DFT results

Within r2SCAN+rVV10, the (11-1) face of monoclinic Hg5Se (space group C2/m) is found to have a surface energy per unit area of 0.49 J m-2.
Silver incorporated on the cadmium sublattice in orthorhombic CdGaON (space group Pca2_1) was studied in the study of a defect (r2SCAN, against HSE06's band edges, with one trapped carrier's self-interaction removed), where its defect formation energy at mid-gap under the most favorable growth conditions equals 2.76 eV.
Within r2SCAN meta-GGA, monoclinic Mg32MnRh31Si32 (space group Cm) (remark: the magnetic order is undecided) is found to have a maximum atomic magnetic moment μ_max of 2.91 μB, a saturation magnetization of 0.02 T and an unsigned degree of spin polarisation at EF of 1 %.
monoclinic Ba8In6O17 (space group C2/m) was studied in G0W0 with spin-orbit coupling, where its theoretical E_gap equals 2.06 eV.
Within RPBE, the (001) face of orthorhombic CrFe4 (space group Fmmm) is found to have a RPBE-calculated oxygen adsorption energy ΔE_O* of -0.58 eV, a RPBE-calculated carbon adsorption energy ΔE_C* of 1.49 eV and a carbon adsorption energy minus oxygen adsorption energy calculated with the RPBE functional of 2.074 eV.
Within r2SCAN+rVV10, K2CdTe2 (space group Ibam) is found to have a formation energy per atom of -1.02 eV/atom.
Within HSE06, as a correction to r2SCAN, the (110) surface of inverse trirutile Cr2WO6 (space group P42/mnm) is found to have an electron affinity χ calculated with HSE06 of 5.14 eV and an ionisation potential at the HSE06 level of 7.96 eV.
The (110) surface of Heusler LuCu2In (space group Fm-3m) was studied in BEEF-vdW, on RPBE's structures, where its OH adsorption energy (BEEF-vdW) equals -1.67 eV, its E_ads(Cl) from BEEF-vdW equals -2.28 eV and its ΔΔE_ads(Cl − OH) from DFT with BEEF-vdW equals -0.62 eV.
The (10-10) face of hexagonal Hf5CSb3 (space group P6_3/mcm) was studied in r2SCAN meta-GGA, where its surface energy per unit area equals 1.09 J m-2.
In experiments on PtTe2 (P-3m1), the volume is 24.43 Å³/atom (diffraction). Within optB86b-vdW, trigonal PtTe2 (platinum ditelluride) (space group P-3m1) is found to have a volume of 25.0 Å³/atom.
Within r2SCAN meta-GGA, the (101) face of monoclinic Ti2V3C4 (space group C2/m) is found to have a work function Φ of 4.07 eV.
The (20-1) face of monoclinic MgV2O6 (magnesium metavanadate) (space group C2/m) was studied in the study of adsorption in HSE06 (starting from r2SCAN's structures), where its OH adsorption energy (HSE06) equals 2.29 eV.
Within r2SCAN+rVV10, against HSE06's band edges, the hydrogen interstitial in rhombohedral Bi4Te3Se3 (space group R3m) is found to have a formation energy of H_i⁺ at the VBM of 0.83 eV.
Within r2SCAN meta-GGA, monoclinic BaP2 (space group P2_1/c) is found to have an ε_elec from r2SCAN of 9.17.
The (112) face of tetragonal SrPdSn3 (space group I4mm) was studied in r2SCAN meta-GGA, where its surface energy per unit area equals 0.60 J m-2.
MnNiAl2 (space group I4/mmm) was studied in r2SCAN meta-GGA, where its theoretical E_gap equals 0.00 eV.
tetragonal Zn15Sn16BSb32 (space group P-4) was studied in HSEsol, where its theoretical E_gap equals 0.00 eV.
Within r2SCAN meta-GGA, rhombohedral Na4MgF6 (space group R-3c) is found to have a bulk modulus of 46 GPa.
Within r2SCAN+rVV10, hexagonal Cu6AuGe (space group P-6m2) is found to have a bulk modulus of 160 GPa.
Within r2SCAN meta-GGA, the (0001) face of hexagonal HgHf4N3 (space group P6_3/mmc) is found to have a surface energy per unit area of 1.70 J m-2.
Within r2SCAN meta-GGA, the lithium interstitial in inverse spinel dizinc stannate (space group Imma) is found to have a ΔV on adding one Li atom of 11.3 Å^3 and a change in total cell magnetisation on addition of one lithium atom of 0.00 μB.
Within r2SCAN meta-GGA, LiGaGe2Se6 (space group Cc) is found to have a formation energy per atom of -0.60 eV/atom.
orthorhombic Ni3B (trinickel boride) (space group Pnma) was studied in DFT (PBEsol), where its weighted surface energy γ̄ (Wulff shape) equals 2.677 J m-2, its area fraction of the dominant facet family in the Wulff shape equals 12 %, its equilibrium morphology flatness equals 1.06, its equilibrium crystal shape (ECS) elongation equals 1.02, its sphericity Ψ of the equilibrium particle shape equals 0.97 and its formation energy of a 5 nm nanoparticle equals -0.114 eV/atom.
Within the study of a defect (r2SCAN, against HSE06's band edges), vanadium incorporated on the germanium sublattice in orthorhombic Ag2CdGeS4 (space group Pna2_1) is found to have a defect formation energy at mid-gap under the most favorable growth conditions of 0.50 eV.